Simulation summary

compound, space group, case, method, remark, result, expt.
tetragonal YNbO4, I41/a, +0.8% biaxial strain in the (001) plane, HSE06, -, calculated smallest valence-to-conduction band gap at the same k-point 5.590 eV, unstrained YNbO4 (C2/c): band gap 4.4 eV (transmittance)
trigonal HfSnSe4, "P-3m1, trigonal", superlattice with a 2 + 2 repeat, r2SCAN+D3(BJ), -, lattice thermal conductivity (κ_xx + κ_yy + κ_zz)/3 at 300 K 6.511 W/(m·K); lattice thermal conductivity κ_⊥ (normal to c) at 300 K 9.358 W/(m·K); average lattice thermal conductivity of the isotopically pure crystal at 300 K 6.622 W/(m·K), -
CeSnO4, P4/mmm, "-4.5% biaxial strain in the (001) plane, other dimensions held", rVV10+U+SOC, -, frequency of the lowest Γ-point optical mode (negative values denote imaginary frequencies) -282.6 1/cm, -
cubic ScCu4Ga, "F-43m, cubic", -, HSE12s, -, G_H 57.44 GPa; E_VRH 146.8 GPa; elastic tensor component C11 171.8 GPa; elastic tensor component C12 79.01 GPa; elastic tensor component C44 66.26 GPa; Poisson's ratio from the Hill-averaged bulk and shear moduli 0.278, -
tetragonal Ba3CaN2O, "P4/mmm, tetragonal", -, r2SCAN, -, frequency of the lowest Γ-point optical mode (negative values denote imaginary frequencies) -154.6 1/cm, -
In4SnO8, C2/m, -2.4% uniaxial strain along [001], MACE-MPA-0 (machine-learned potential), -, V/N 15.0 Å³/atom, -
D019 Ni3In, -, "(11-20) biaxial strain, ε = +4.5%", r2SCAN, -, strain component in the direction normal to (11-20) -3.348 %, -
orthorhombic SnGeO4, "Cmmm, orthorhombic", "(001) biaxial strain, ε = -1.5%", r2SCAN, -, total energy per atom referenced to zero strain 6.387 meV per atom; average in-plane stress (tensile positive) -5.898 GPa, -
monoclinic CdSn2ZnO4, "Pm, monoclinic", -, MACE-MPA-0 (machine-learned potential), -, G_H 21.26 GPa; E_VRH 56.01 GPa; Poisson's ratio from the Hill-averaged bulk and shear moduli 0.317; polycrystalline longitudinal sound velocity 3.578 km s⁻¹; transverse sound velocity v_t of the polycrystalline aggregate 1.852 km s⁻¹; Debye temperature from elastic constants 244.7 K, -
orthorhombic Al5P2As2Sb, "Imm2, orthorhombic", at a pressure of 6 GPa, HSE06, -, calculated smallest valence-to-conduction band gap at the same k-point 1.530 eV, -
kesterite CZTSe, -, applied [110]–[001] shear of +1.5%, PET-OMAD-S+D3(BJ) (machine-learned potential), without LO-TO splitting, highest optical phonon frequency at Γ 233 1/cm, "unstrained Cu2ZnSnSe4 (I-4): highest zone-centre phonon 236 cm⁻¹ (powder, Raman)"
monoclinic BaSrZnB2O6, "Cm, monoclinic", -, HSE06+BSE, -, 589 nm refractive index with excitonic contributions included 1.917, -